DFT results

We ran PBEsol on IrMgZn2 (No. 139) and found that its cell volume per atom is 14.2 A^3/atom.
When Ba2CuAgC (P4/mmm) is calculated with SOGGA, the cell volume per atom is 24.5 A^3/atom.
When HgPtTi (No. 129) is calculated with PBEsol, the cell volume per atom is 17.3 A^3/atom.
We ran HSE06 on Pt5Pd (Cmmm) and found that its cell volume per atom is 15.1 A^3/atom.
When NbS4Sc (No. 13) is calculated with r2SCAN+D3(BJ)-ATM, the cell volume per atom is 21.0 A^3/atom.
We ran HSE06 on HOSeY (No. 11) (-1.5% biaxial strain in the (001) plane) and found that its cell volume per atom is 16.5 A^3/atom.
We ran PBEsol on Ag2HgSbTe4 (No. 121) and found that its cell volume per atom is 33.5 A^3/atom.
When CuMoTaV (No. 216) is calculated with vdW-DF2, the cell volume per atom is 16.0 A^3/atom.
When NiPt2Ru (No. 225) is calculated with PET-OMat-S (machine-learned potential), the cell volume per atom is 14.4 A^3/atom.
We ran r2SCAN on Rb2MgC2O6 (R-3m) and found that its cell volume per atom is 13.1 A^3/atom.
When Al3As2GaP2 (No. 156) is calculated with MS-B86bl, the cell volume per atom is 22.1 A^3/atom.
We ran PBEsol on As4BaMg2Sr3 (No. 8) (-0.75% uniaxial strain along [001]) and found that its cell volume per atom is 28.9 A^3/atom.
We ran PBEsol on AgCaCuSi2 (No. 119) (at 4.5 GPa) and found that its cell volume per atom is 16.4 A^3/atom.
We ran SevenNet-0 (machine-learned potential) on BeCdS4Zn2 (No. 160) and found that its cell volume per atom is 20.1 A^3/atom.
When Ag2AuC6Na3 (No. 12) is calculated with PBEsol, the cell volume per atom is 18.1 A^3/atom.
We ran PET-OMat-S+D3(BJ) (machine-learned potential) on tetragonal BaO2 (No. 139) and found that its cell volume per atom is 16.8 A^3/atom. Experiment gives it a volume of 16.52 Å³/atom (diffraction).
We ran rSCAN on GaAl2P2Sb (Imm2) and found that its cell volume per atom is 23.0 A^3/atom.
We ran HSE06+D3(BJ) on SbI3Br2Cl6 (P-1) and found that its cell volume per atom is 32.1 A^3/atom.
We ran PBEsol on CdPdScZn (No. 216) and found that its cell volume per atom is 16.9 A^3/atom.
We ran HISS on In2Au4SbBi (Fmmm) (remark: doubtful: it relaxed to a cell whose proportions differ from the given one's by over 8%) and found that its cell volume per atom is 23.6 A^3/atom.
We ran LDA on HfTiN2S (I4mm) (-1% biaxial strain in the (001) plane) and found that its cell volume per atom is 17.4 A^3/atom.
We ran r2SCAN on Ag3CuTi2 (No. 187) (-0.75% biaxial strain in the (11-20) plane) and found that its cell volume per atom is 15.8 A^3/atom.
When Ba2Ni3S5 (No. 65) is calculated with PBEsol, the cell volume per atom is 22.0 A^3/atom.
We ran r2SCAN+D4 on Ba4Se3Te (No. 166) and found that its cell volume per atom is 38.1 A^3/atom.